Calculated properties

- Tl4CdI6 (space group P4/mnc): vdW-DF2 V/N 43.1 Å3/atom [observed: volume 37.16 Å³/atom (293 K, diffraction)]